Simulation summary

compound, space group, case, theory, cell volume per atom [Å^3/atom], expt.
HfMoN₂, "P6̄m2, No. 187", "biaxial ε_∥ = -1%, (0001) plane", PBEsol, 10, -
CuAu-ordered Ga₂PAs, "P4̄m2, No. 115", "biaxial ε_∥ = -3%, (001) plane", PBE+SOC, 22, -
MoSiC2, P-4m2, +3% biaxial strain in the (001) plane, r2SCAN, 12, -
Ag₂H₂OTe, "Pm, No. 6", -, PBEsol, 17, -
PbSi₃C₂Ge₂, "P3m1, No. 156", -, GFN1-xTB (tight binding), 18, -
KNaZn₂F₆, "Fm3̄m, No. 225", -, PW91, 14, -
MnSnO3, R3c, +2% biaxial strain in the (0001) plane, SevenNet-l3i5 (machine-learned potential), 13, unstrained MnSnO3 (R-3): volume = 12.02 Å³/atom (diffraction)
Ge₃Si, "P6̄m2, No. 187", -3% uniaxial strain parallel to [0001], PET-OMAD-S (machine-learned potential), 22, -
RbK₅Cl₆, "C2/m, No. 12", -, PBEsol, 31, -
CuAu-type PtNi, -, -, MACE-MPA-0 (machine-learned potential), 13, -
NbWO₄, "Cmmm, No. 65", -, PBEsol, 11, -
TiVO₄, "I4̄m2, No. 119", -, vdW-DF, 12, -